Calculated properties

r²SCAN predicts that Y2ScCS2 (space group P63/mmc, #194) (remark: the magnetic order is undecided) has a site magnetic moment (max.) of 0.29 μ_B, a saturation magnetization of 0.06 T, an absolute spin polarisation at the Fermi level of 12 % and a lowest energy among non-FM spin configurations, referenced to FM of 3 meV per magnetic atom. r2SCAN+rVV10 predicts that CsGa2SbTe2 (space group P-4m2, #115) has an atomic volume of 33.6 Å^3/atom. r2SCANh predicts that BaTe3 (space group P-421m) has an enthalpy of formation of -1.10 eV atom⁻¹. r²SCAN predicts that a (110) slab of weberite-type La3TaO7 has a specific surface energy of 1.01 J m-2. r²SCAN predicts that TiGeO4 (space group Pmn21, #31) has a shear modulus G of 132 GPa and a Young's modulus E of 335 GPa. Boltzmann equation in r2SCAN+rVV10 gives WB2S4 (space group P3m1, #156) (temperature: 300) a direction-averaged lattice contribution to the thermal conductivity at 300 K from Boltzmann transport theory at the r2SCAN level of 129.67 W/m-K, a mean relative phonon linewidth at 300 K (dispersion-corrected r2SCAN) of 0.2 % and an off-diagonal fraction κOD/κL at 300 K (BTE, r2SCAN) of 0.00 %. r²SCAN predicts that MnScGaS4 (space group Pnma, #62) has a shear modulus G of 32 GPa and a Young's modulus E of 82 GPa. r2SCAN+rVV10 gives KTmS2 (space group R-3m, #166) an atomic volume of 24.6 Å^3/atom. As measured, it has a volume of 24.92 Å³/atom (293 K, diffraction).